LaSn<sub>2</sub> [Cmmm], (100) surface plane, thickness t = 4.5 Å by PBEsol → theoretical band gap 0.00 eV
rhombohedral germanium(II) selenide [R3m], sheet, 3L by rSCAN (remark: doubtful: so small a gap may close between the k-points) → theoretical band gap 0.03 eV [experimental value: GeSe (Pnma): band gap = 1.26 eV (nanostructure, 4 layers, diffuse reflectance)]
Sb2Se3 [Pnma], sheet, 4 layers by PBE+D3(BJ) → theoretical band gap 0.75 eV [experimental value: bulk Sb2Se3 (orthorhombic, Pnma): band gap = 1.2 eV]
Si<sub>2</sub>CN<sub>4</sub> [Aea2], (100) surface plane, thickness t = 13.8 Å by optB88-vdW → theoretical band gap 3.69 eV
ordered Sn<sub>0.5</sub>Ge<sub>0.5</sub>O<sub>2</sub> [I-4m2], (100) surface plane, thickness t = 3.9 Å by PBEsol → theoretical band gap 2.26 eV
YNbO4 [P21], (001) surface, 5.3 Å film by PBEsol → theoretical band gap 2.33 eV [experimental value: bulk YNbO4 (C2/c): band gap = 4.4 eV (transmittance)]
PbCdSSe [R3m], (11-20) surface, 4.2 Å film by PBE0@PBE → theoretical band gap 3.41 eV
YTlBr<sub>4</sub> [Cmmm], (010) surface plane, thickness t = 15.7 Å by HSE06@PBE → theoretical band gap 4.01 eV
Sn<sub>3</sub>ZnO<sub>4</sub> [Pmm2], sheet, 3L by HSE06@PBE → theoretical band gap 1.37 eV
PbSnTe<sub>2</sub> [P4/mmm], (110) surface plane, thickness t = 9.5 Å by HSE06 → theoretical band gap 0.72 eV
SnSiO4 [Cmmm], (010) surface, 16.3 Å film by r2SCAN → theoretical band gap 2.22 eV
L12 TiNi3 [Pm-3m], (111) surface, 6.2 Å film by PBEsol → theoretical band gap 0.00 eV
M'-type yttrium orthotantalate by PBEsol → theoretical band gap 3.92 eV [experimental value: optical gap = 5.1 eV (at an unstated temperature, from absorption and luminescence, on a powder)]
Sc<sub>3</sub>In<sub>2</sub>AlN<sub>6</sub> [P2/m] by PBEsol → theoretical band gap 0.89 eV
magnesium orthotellurate [R-3] by PBEsol → theoretical band gap 3.10 eV
rock-salt LiCl [Fm-3m], (110) surface, 14.3 Å film by HSE06+D3(BJ) → theoretical band gap 6.38 eV [experimental value: bulk LiCl (Fm-3m): band gap = 9.5 eV (approximate, exciton absorption not clearly separated, optical absorption)]